Simulation summary

When Cd2MgZnSn4O12 [R3] is calculated with PBE (remark: doubtful), the mh* (harmonic average over directions) is 3.073 m0.

When a neutral In monovacancy in tetragonal Sc3InN4 [I4/mmm] (32-atom host supercell, chemical potentials taken from the elemental phases) is calculated with MACE-MPA-0 (machine-learned potential), the formation enthalpy is 3.49 eV.

When a neutral Ge monovacancy (site 3 of 7) in monoclinic Ge7S2SeTe4 [Cm] (42-site supercell) is calculated with PBE, the maximum host-atom displacement is 0.345 angstrom.

We ran r2SCAN on the (100) surface plane of orthorhombic Si3C2Ge [Imm2] (6.5 Å thick film) and found that its E_vac − E_CBM is 4.78 eV.

When the (0001) surface plane of C40 vanadium disilicide (8.5 Å thick film) is calculated with MACE-MPA-0 (machine-learned potential), the E_surf is 1.93 J m⁻².

When MnP-type palladium monosilicide is calculated with PET-OMat-S (machine-learned potential), the average volume per atom is 15.1 Å³ per atom. When it is measured, the volume is 14.65 Å³/atom (diffraction).

We ran PBEsol on the (10-10) surface of MgGdGa [P-62m] (18.8 Å film) and found that its nearest-neighbor distance averaged over all atoms is 2.873 angstrom, its geometric slab thickness excluding atomic radii is 17.60 angstrom and its shortest interatomic contact is 2.763 angstrom.

We ran r2SCAN on tetragonal AlGaN2 [P-4m2] and found that its average volume per atom is 10.9 Å³ per atom.

When the (11-20) surface plane of rhombohedral MgCdS2 [R-3m] (15.2 Å thick film) is calculated with r2SCAN, the calculated electronic band gap is 1.33 eV.

We ran LDA on Pt4SSe4Te3 [P3m1] and found that its DOS near EF (about ±0.4 eV) is 0.335 states/eV per atom.

When the (100) surface plane of tetragonal Co2Sb [P4/nmm] (5.6 Å thick film) is calculated with PBEsol, the work function is 4.59 eV.

We ran LAK on monoclinic bismuth sodium titanate (NaBiTi2O6) [C2/m] (remark: doubtful: it includes the strain energy of another functional's geometry) and found that its heat of formation is -2.66 eV/atom.

We ran PBE+D3 on orthorhombic Sr2OI2 [Ibam] and found that its average volume per atom is 31.0 Å³ per atom. As measured, it has a volume of 31.09 Å³/atom (173 K, diffraction).

When Ga4AlP5 [R3m] is calculated with LDA, the average volume per atom is 19.7 Å³ per atom.

We ran PBEsol on trigonal Si2CGe [P3m1] and found that its DOS near EF (about ±0.4 eV) is 0.224 states/eV per atom.

When a two-dimensional (2D) nanosheet of monoclinic In3GaTe2Se2 [Cm] (1 ML) is calculated with PBE+D3(BJ) (remark: doubtful), the ionization energy is 5.53 eV.

We ran PBEsol on the (110) surface plane of cubic MnV [Pm-3m] (10.1 Å thick film) (remark: doubtful) and found that its calculated electronic band gap is 0.00 eV.

When the (100) surface plane of tetragonal InGaAl2N4 [I-4] (4.6 Å thick film) is calculated with HSEsol, the calculated electronic band gap is 1.58 eV.

We ran PBE+D3 on the (10-10) surface plane of wurtzite copper hydride (12.2 Å thick film) and found that its ionization energy is 4.33 eV.

We ran SevenNet-l3i5 (machine-learned potential) on Ga2PAs [P3m1] and found that its average volume per atom is 22.2 Å³ per atom.

When the (0001) surface of ZnAg3 [P63/mmc] (11.6 Å film) is calculated with r2SCAN+D4, the work function is 4.66 eV.

When the (11-20) surface of NiAs-type ZrTe [P63/mmc] (3.7 Å film) is calculated with PET-OMAD-S (machine-learned potential), the E_surf is 0.84 J m⁻².

When the (100) surface of orthorhombic NiGe [Pnma] (7.9 Å film) is calculated with LDA, the DOS near EF (about ±0.2 eV) is 0.548 states/eV per atom.

We ran PBEsol on Al replacing In (next to 10 Au and 2 Ni) in orthorhombic Ni5Au7AgIn3 [Amm2] (substitution level 1/6) and found that its substitution energy is -0.67 eV.